Calculated properties

formula & space group & case & method & remark & average volume per atom [Å³ per atom] & lab value \\
\hline
Cd$_2$S$_2$Se$_3$Zn$_3$ & Imm2 & +1% (001) biaxial strain & r2SCAN+D4 & - & 23.5 & - \\
Al3P2As & Pmn21 & - & PET-OMAD-S (machine-learned potential) & - & 21.2 & - \\
AlBGa$_4$N$_6$ & R3 & uniaxial strain ε = -1% along [0001] & r²SCAN & - & 10.1 & - \\
intermetallic Zr$_2$Ga & I4/mcm & - & MACE-MPA-0 (machine-learned potential) & - & 20.3 & volume = 20.39 Å³/atom (diffraction) \\
Nb10CoIr & C2/m & - & r²SCAN & - & 17.0 & - \\
magnesium mercury sulfide (MgHgS$_2$) & P3m1 & - & MS-PBEl & - & 24.8 & - \\
indium zinc rhodium oxide (InZnRhO$_4$) & Imma & - & HSEsol & - & 11.5 & - \\
Mg3ScS4 & Cmmm & - & vdW-DF-C09 & - & 17.7 & - \\
intermetallic MoIr & Cmmm & - & MS0 & - & 14.7 & MoIr (Pmma): volume = 14.64 Å³/atom (diffraction) \\
platinum zinc silicide (Pt$_2$Zn$_2$Si) & P$\bar{3}$m1 & - & BLYP & doubtful: it relaxed to a cell whose proportions differ from the given one's by over 8% & 17.2 & - \\
intermetallic NbVRu & I4mm & - & GGA-PBEsol & - & 14.6 & - \\
MgS & F-43m & - & rSCAN & - & 22.5 & MgS (Fm-3m): volume = 17.61 Å³/atom (diffraction) \\
CsLiSO4 & F-43m & - & HSE & - & 17.0 & CsLiSO4 (Pnma): volume = 16.25 Å³/atom (diffraction) \\
Cl$_5$CrLi$_2$O & Cm & - & GGA-PBEsol & - & 21.8 & - \\
gallium indium aluminum nitride (GaIn$_2$AlN$_4$) & I$\bar{4}$ & - & GGA-PBEsol & - & 13.0 & - \\
ScZrTaO6 & P42nm & - & GGA-PBEsol & - & 12.1 & - \\
MgTaAu2 & Pmmm & - & GGA-PBEsol & - & 17.1 & - \\
calcite calcium carbonate & R$\bar{3}$c & pressurized to 8 GPa & SevenNet-0+D3(BJ) (machine-learned potential) & - & 11.3 & CaCO3 (R-3c) at ambient pressure: volume = 12.22 Å³/atom (diffraction) \\
Au2SiSb & R3m & - & MACE-MPA-0 (machine-learned potential) & - & 21.1 & - \\
3R-tungsten disulfide & - & - & GFN1-xTB (tight binding) & doubtful: it relaxed to a cell whose proportions differ from the given one's by over 8% & 16.9 & volume = 17.74 Å³/atom (diffraction) \\
AgAlS$_2$ (silver aluminum sulfide) & P3m1 & - & DFT-LDA & - & 17.5 & volume = 18.14 Å³/atom (diffraction) \\
IrB (iridium monoboride) & P4/nmm & - & HSE & - & 10.5 & - \\
titanium gallium oxide (Ti$_6$Ga$_2$O) & Fm$\bar{3}$m & - & DFT-LDA & - & 14.0 & - \\
calcium rhodium indium germanide (CaRh$_3$InGe) & P$\bar{6}$m2 & - & PET-MAD-S 1.6 (machine-learned potential) & - & 18.6 & - \\
GeO$_3$Sn & R3m & - & GGA-PBEsol & - & 11.4 & - \\
Sc2NiZn & Cmmm & - & GGA-PBEsol & - & 16.6 & - \\
F$_5$SSeSi & Cm & - & HSE06+D3(BJ) & - & 15.0 & - \\
Al$_2$GeO$_6$Zn & R3 & - & optB86b-vdW & - & 9.3 & - \\
intermetallic Hf$_2$Pb & I4/mmm & - & GGA-PBEsol & - & 21.8 & - \\
Cd$_3$MgSSeTe$_2$ & Pm & - & PBEsol+D3 & - & 29.2 & - \\
BiCa$_2$Cd$_2$K$_4$Sb$_3$ & Fmm2 & - & DFT-LDA & - & 32.4 & - \\
zirconium nickel oxide (Zr$_3$NiO) & Cmcm & -1% (001) biaxial strain & HISS & - & 15.7 & - \\